Calculated properties

According to PBEsol, rhombohedral ScInGa2O6 (R3) (remark: doubtful: it includes the strain energy of another functional's geometry) has an E_f of -2.2 eV atom⁻¹. At the PBEsol level, Si6C5Ge (Cm) shows a density of states within about 0.4 eV of the Fermi energy of 0.089 states/eV per atom. At the GFN1-xTB (tight binding) level, orthorhombic B3N2P (Imm2) (-1.6% uniaxial deformation along [100]) shows a theoretical direct band gap of 3.682 eV. At the GFN1-xTB (tight binding) level, Ga4SbAs3 (P-43m) shows a volume per atom of 25 A^3/atom. According to GFN1-xTB (tight binding), monoclinic SnSi4 (Cm) (biaxially strained by -2.4% in the (001) plane) has a volume per atom of 23 A^3/atom. At the r2SCAN level, monoclinic Ti6C5 (C2/m) shows an average distance from the Ti site to its 5 nearest neighbors of 2.152 Å. According to r2SCAN, rhombohedral CdMnO2 (R-3m) (at 15 gigapascals) has a largest local magnetic moment (spin contribution) of 4.479 μ_B. At the PBE level, C15 CaPd2 (Fd-3m) (remark: without LO-TO splitting) shows an ω_max(Γ) of 250 cm-1. According to PET-OMat-S (machine-learned potential), hexagonal Sc2ZnSnO6 (P-6m2) (at 4 gigapascals) has a volume per atom of 12 A^3/atom. At the r2SCAN level, a nanosheet of WMoS4 (+0.5% equibiaxial in-plane strain) shows a ⟨dNN⟩ of 2.409 Å, a thickness between the outermost atoms of 3.106 Å, a shortest W–X distance (X in the first shell) of 2.404 Å and a longest W–X distance (X = first-shell neighbor) of 2.415 Å. At the HSE06+D3(BJ) level, trigonal Cd4Hg2SSe5 (P3m1) shows a theoretical direct band gap of 0.792 eV. Measurements on InP (F-43m) find a highest zone-centre phonon of 304 cm⁻¹ (at room temperature, by Raman scattering, on a single crystal). At the r2SCAN level, zinc-blende InP (F-43m) (remark: without LO-TO splitting) shows an ω_max(Γ) of 296 cm-1.